Computed values

GeBiSbSe₄ (I4̄m2, tetragonal) by PW91 => computed band gap 0.00 eV
zinc-blende cadmium telluride, uniaxial strain ∥ [111]: -0.5% by hybrid DFT (HSE06) => computed band gap 1.39 eV [experiment: unstrained CdTe (cubic, F-43m): band gap 1.45 eV]
CsKI2 (P-3m1) by GW (G0W0@PBE) => computed band gap 5.75 eV
Sr₂BiTaO₆ (P4/mmm, tetragonal) by LAK => computed band gap 0.00 eV
GeSi₂N₄ (R3m, rhombohedral), +3.6% equibiaxial strain in (112̄0) by HSE06@PBE => computed band gap 3.44 eV
GeSi3 (R-3m) by DFT-LDA => computed band gap 0.30 eV
SZO (SrZrO₃) (R3m, rhombohedral) by GW (G0W0@PBE) => computed band gap 5.13 eV
MnCo₂NiB₂ (Cm, monoclinic) by LAK => computed band gap 0.00 eV
magnesium orthosilicate (Mg₂SiO₄) (I4/mmm, tetragonal) by hybrid DFT (HSE06) => computed band gap 5.18 eV [experiment: Mg2SiO4 (forsterite, olivine, Pnma): band gap 8.8 eV (approximate)]
wurtzite aluminum nitride (P6₃mc, hexagonal), +1.2% shear deformation between [0001] and [11̄00] by hybrid DFT (HSE06) => computed band gap 5.39 eV [experiment: unstrained AlN (2H, P63mc): band gap 6.2 eV (direct)]
Al₂PAs (P3m1, trigonal), in the unit cell of Ga₂PAs by PBE0 => computed band gap 3.08 eV
TiRuIrAl (P4mm, tetragonal), uniaxial strain ∥ [001]: +3% by HSE03 => computed band gap 0.00 eV
cubic cesium lead trifluoride (Pm3̄m, cubic), P = 2 GPa by DFT (PBE) => computed band gap 2.77 eV
CuAu-ordered Ga₂PAs by GW (G0W0@PBE) => computed band gap 1.65 eV [experiment: Ga2PAs (alloy, F-43m): band gap 2.0 eV (300 K)]
Hf3TiO8 (Pmm2) by GW (G0W0@PBE) => computed band gap 4.49 eV
trigonal indium(III) sulfide (P3̄m1, trigonal), +1% equibiaxial strain in (0001) by PBE+D3(BJ) => computed band gap 0.48 eV [experiment: In2S3 (γ, P-3m1): optical gap 1.88 eV (300 K, As-doped, absorption)]
LaLiOS (P4/nmm) by PBE+D3(BJ) => computed band gap 3.17 eV
V₂Te₃ (R3̄, rhombohedral), (0001) biaxial strain, ε_∥ = +2%, ε_⊥ = 0 by DFT-LDA => computed band gap 0.00 eV
Ge2Au2Te5 (P-3m1) by HSEsol => computed band gap 0.00 eV
Ga3Al3P5As (Pmm2), +1% uniaxial strain along [100] by HSE06@PBE => computed band gap 2.14 eV
VZr₂S₂Se₄ (C2/m, monoclinic) by PBE+D3(BJ) => computed band gap 0.00 eV
Y₂TiAlO₆ (P4/mmm, tetragonal) by DFT (PBEsol) => computed band gap 0.00 eV
ruthenium diselenide (RuSe₂) (Pnnm, orthorhombic), in the unit cell of FeSe₂ by HSEsol => computed band gap 1.27 eV [experiment: unstrained RuSe2 (Pa-3): optical gap 1.0 eV (298 K)]
aluminum oxide (Al₂O₃) (R3m, rhombohedral), -1% equibiaxial strain in (0001) by DFT (PBE) => computed band gap 4.16 eV [experiment: unstrained Al2O3 (α, R-3c): band gap 8.8 eV (direct)]